DFT results

Crystal, Space group, System, Method, Remark, Result, observed
Zn2SeS, P-4m2, -, SCAN, doubtful; without LO-TO splitting, highest-frequency Γ mode without LO–TO splitting 289 cm-1, -
tin tungsten oxide (SnWO5), "I4mm, #107", -, GGA-PBE, -, crystal density 4.747 g/cm3; average nearest-neighbour interatomic distance 1.872 Å; lattice constant a 5.341 Å; c lattice constant 9.383 Å; average Sn-site bond length (5 nearest neighbors) 2.006 Å, -
cubic double perovskite cesium silver indium bromide, -, -, r²SCAN+D3(BJ)+SOC, -, E_form -1.54 eV per atom, -
ordered Sn0.5Ge0.5Se, "Pmc2_1, #26", -4.5% axial strain in the [100] direction, r²SCAN+rVV10, -, E_strained − E_unstrained 9.551 meV atom⁻¹; uniaxial stress (tension positive) -2.675 GPa, -
bismuth tellurochloride, -, "nanosheet, uniaxial Δa/a_0 = +1.6%, with a the shortest lattice vector", HSE06+D3(BJ), doubtful, ionization potential (IP) 6.38 eV, -
antimony, "Pm-3m, #221", relaxed from R-3m, DFT-LDA, -, calculated electronic band gap 0.00 eV, Sb (amorphous): band gap 0.1 eV
Li2FeCl4, Cmmm, -, PET-OMat-S (machine-learned potential), -, frequency of the lowest Γ-point optical mode (negative values denote imaginary frequencies) 95.73 cm-1, -
hafnium niobium oxide (HfNbO4), "I4_1/a, #88", -, r2SCAN meta-GGA, -, E_form -3.13 eV per atom, -
MoTaS2Se2, "P-6m2, #187", "+4.5% shear, axes [11-20] and [1-100]", r²SCAN+rVV10, -, electronic DOS in a window of about ±0.2 eV centered on the Fermi energy 0.423 states/eV per atom, -
wurtzite GaP, P63mc, -, GGA-PBEsol, -, E_form -0.40 eV per atom, "GaP (F-43m): formation enthalpy -103 kJ/mol (from red phosphorus, at 298 K, by solution calorimetry in liquid tin)"
Zr2SiN4, I-42d, -, PET-MAD-S 1.6 (machine-learned potential), -, E_form -1.58 eV per atom, -
ordered Hf0.75Ti0.25O2, "I-42m, #121", under 4 GPa pressure, GGA-PBE, -, "calculated direct gap E_g,dir 3.562 eV", -
WZrGe2Si2, Amm2, -, GGA-PBE, -, mean atomic volume 15.9 A^3/atom, -
ordered W0.5Mo0.5O3, "Pm, #6", -1.2% axial strain in the [010] direction, rVV10, without LO-TO splitting, highest-frequency Γ mode without LO–TO splitting 1002 cm-1, -
RuFeCSe, -, "sheet, on the lattice of RuFeCTe", GGA-PBE, -, electronic DOS in a window of about ±0.2 eV centered on the Fermi energy 0.889 states/eV per atom; spin polarization near the Fermi level -46.45 %; maximum local spin moment 1.423 μ_B, -
NbMo2ReS8, -, "sheet, +2% biaxial strain in its plane", HSE06 hybrid DFT, -, E_vac − E_CBM 4.60 eV, -
stannite Cu2HgGeS4, -, -, PET-OMat-S (machine-learned potential), -, mean atomic volume 20.4 A^3/atom, volume 19.84 Å³/atom (diffraction)
GeWO5, Pmma, +1% uniaxial strain along [100], MACE-MPA-0 (machine-learned potential), -, E_strained − E_unstrained 0.789 meV atom⁻¹; uniaxial stress (tension positive) 2.213 GPa, -
ordered Hf0.5Zr0.5O2, "P-4m2, #115", -, GW (G₀W₀@LDA), -, calculated electronic band gap 6.08 eV, -
TaGaP, P-62m, +1% uniaxial strain along [0001], r2SCAN meta-GGA, -, electronic DOS in a window of about ±0.2 eV centered on the Fermi energy 0.440 states/eV per atom, -
Zn4WO7, F-43m, -, DFT-LDA, doubtful, mean atomic volume 12.6 A^3/atom, -
cobalt nickel boride (CoNiB2), "P4/mmm, #123", -, PET-OMat-S (machine-learned potential), -, frequency of the lowest Γ-point optical mode (negative values denote imaginary frequencies) -70.04 cm-1, -
Ga2AsBr, "P-6m2, #187", -, DFT-LDA, doubtful: it includes the strain energy of another functional's geometry, E_form -0.17 eV per atom, -
HfMoSi, Pnma, +2.25% shear strain between [100] and [010], MACE-MPA-0 (machine-learned potential), -, E_strained − E_unstrained 3.588 meV atom⁻¹; shearing stress (τ) 3.086 GPa, -